Computed values

SrIn2O4 (space group Fd-3m) | r2SCAN+D3(BJ)-ATM | volume: 15.1 Å³/atom; vs measured: SrIn2O4 (Pnma): volume = 13.10 Å³/atom (diffraction)
Ba3SrNb2O9 (space group P-3m1), gold dopant on a niobium site (Au(Nb)), site fraction 1/4 | GW (G0W0 from r2SCAN) | calculated widest gap near the Fermi level: 4.039 eV | calculated gap between filled and empty levels: 4.039 eV
HfPtPd2 (space group Cmcm) | hybrid DFT (HSE06) (remark: doubtful: it includes the strain energy of another functional's geometry) | formation energy: -1.10 eV/atom
MgCd5S2Te4 (space group P3m1), antimony dopant on a tellurium site (Sb(Te)) (site 3 of 4), site fraction 1/12 | DFT (LDA) (remark: doubtful: the moment doesn't fit the electron count, so bands are partly filled on this k-mesh) | net spin moment of the cell: 0.538 μB | largest spin moment on one atom: 0.190 μB
full-Heusler TiMn2Al, (110) face, film thickness 4.2 Å | TM (remark: doubtful) | density of states within about 0.2 eV of the Fermi level: 1.006 states/eV per atom | spin polarisation near the Fermi level: -49.75 % | largest spin moment on one atom: 2.846 μB
MoPd8 (space group I4/mmm) | TM | density of states within about 0.2 eV of the Fermi level: 0.895 states/eV per atom
ordered CaPd2Sn0.5Ge1.5 (space group P-4m2), silicon dopant on a germanium site (Si(Ge)) (4-fold site), site fraction 1/12 | DFT (r2SCAN) | density of states within about 0.4 eV of the Fermi level: 0.456 states/eV per atom
Sc3SbSe2 (space group C2/c), (010) face, film thickness 11.7 Å | DFT (r2SCAN) | mean distance to the nearest neighbour: 2.718 Å | distance between the film's outermost nuclei: 10.61 Å | shortest distance between two atoms: 2.615 Å
Ag4CuAuN2Te8 (space group P-4) | r2SCAN+SOC | formation energy: 0.33 eV/atom
BaLa5Sb6 (space group C2/m), (010) face, film thickness 20.8 Å | DFT (r2SCAN) | mean distance to the nearest neighbour: 3.203 Å | distance between the film's outermost nuclei: 19.43 Å | shortest distance between two atoms: 3.120 Å
BaYF5 (space group P4/mmm), neutral missing barium atom (v(Ba)), 28-atom supercell | SOGGA | calculated widest gap near the Fermi level: 7.136 eV | calculated gap between filled and empty levels: 0.000 eV
Ga2AlNP2 (space group I-4m2), mercury dopant on an aluminum site (Hg(Al)), site fraction 1/5 | DFT (LDA) | calculated widest gap near the Fermi level: 0.280 eV | calculated gap between filled and empty levels: 0.000 eV